1. α-TiCl3 (R-3): DFT (LDA) mean density of states in a window of roughly ±0.4 eV centred on E_F 0.657 states/eV per atom, DOS spin polarization near E_F 83.56 %, maximum site-projected spin moment 1.014 μ_B
2. ScAgP2S6 (P-31c), sheet, 2 layers: DFT (LDA) computed lowest direct band-gap energy E_dir 1.890 eV
3. HfMoWTiO₈ (Pmmm): DFT-PBEsol (remark: doubtful: it includes the strain energy of another functional's geometry) mixing energy relative to HfW₂TiO₈ and HfMo₂TiO₈ in the Pmmm structure -3.418 meV/atom
4. CsGaS₂-mC16 (C2/c): DFT-PBE a-axis length 7.716 Å, b-axis lattice constant 12.41 Å, lattice constant c 5.983 Å [experiment: a = 10.572, b = 10.571, c = 16.085 Å (monoclinic TlGaSe2 type, layered, single crystal, 293 K, single-crystal XRD, on the paper's own axes)]
5. Na2Zn2O3 (P43212): DFT-r2SCAN formation energy per atom -1.62 eV atom⁻¹
6. HfTiSi₂(010) surface (Pmc2₁), 10.2 Å film: PET-OMat-S (machine-learned potential) surface formation energy 2.24 J/m2
7. Ga₆NP₂As₃ (Cm), neutral Ga monovacancy (site 2 of 6), 36-atom cell, from the pure elements: r2SCAN+D3(BJ) formation energy 4.26 eV
8. pyrite PdSe₂(010) surface, 12.5 Å film: PET-OMat-S (machine-learned potential) surface formation energy 0.20 J/m2